| crystal | space group | system | theory | remark | result | experimental value |
|---|---|---|---|---|---|---|
| silver indium oxide | P4/mmm | - | r²SCAN+D3(BJ) | - | calculated band gap 0.00 eV | AgInO2 (α, delafossite, R-3m): band gap 1.9 eV |
| ScNbNi2 | Pm | +3% uniaxial strain along [001] | r2SCAN meta-GGA | - | density of states within about 0.2 eV of the Fermi level 0.657 states/eV per atom; mean Fermi velocity 2.231 10⁵ m/s | - |
| In2AlP2As | P3m1 | - | GFN1-xTB (tight binding) | - | bulk modulus 63 GPa | - |
| SrPbTi2O6 | P4/mmm | - | r²SCAN+rVV10 | - | calculated smallest direct gap 2.439 eV | - |
| niobium arsenide | I4_1md | - | DFT-LDA | - | bulk modulus 186 GPa | bulk modulus 179.6 GPa (tetragonal, powder, 300 K, high-pressure XRD) |
| SnPtS4 | P2/m | - | PBE+D3(BJ) | - | electron effective mass 0.47 m_e | - |
| anatase-type tin dioxide | I4_1/amd | -1.2% biaxial strain in the (001) plane | rigid-ion Morse (force field) | - | volume 13.1 Å³/atom | unstrained SnO2 (P42/mnm): volume 11.91 Å³/atom (diffraction) |
| As2STe2 | R3m | - | revPBE+D3(BJ) | without LO-TO splitting | highest zone-center phonon 238 cm-1 | - |
| molybdenum ditelluride | - | 2D form | DFT (PBEsol) | - | electron affinity 3.74 eV | - |
| ZnGeS2 | P4mm | - | optB88-vdW | without LO-TO splitting | highest zone-center phonon 299 cm-1 | - |
| Co2Ni3Si10 | Immm | - | DFT (PBEsol) | doubtful: the average over energy may be far from the value at the Fermi level itself, and can even change the other way | density of states within about 0.4 eV of the Fermi level 0.169 states/eV per atom | - |
| Ta3NbC4 | Pm-3m | - | PET-OMat-S (machine-learned potential) | - | volume 11.3 Å³/atom | - |
| MoSiC2 | P3m1 | +3% uniaxial strain along [0001] | DFT (PBEsol) | without LO-TO splitting | highest zone-center phonon 780 cm-1 | - |
| ScYO3 | R3c | - | PET-MAD-S 1.6 (machine-learned potential) | - | volume 12.8 Å³/atom | - |
| GeNbCSn | Pmm2 | at 4.5 GPa | MS2 | - | density of states within about 0.2 eV of the Fermi level 0.468 states/eV per atom; mean Fermi velocity 4.708 10⁵ m/s | - |
| ZnAl | Fd-3m | - | rev-vdW-DF2 | - | calculated band gap 0.00 eV | - |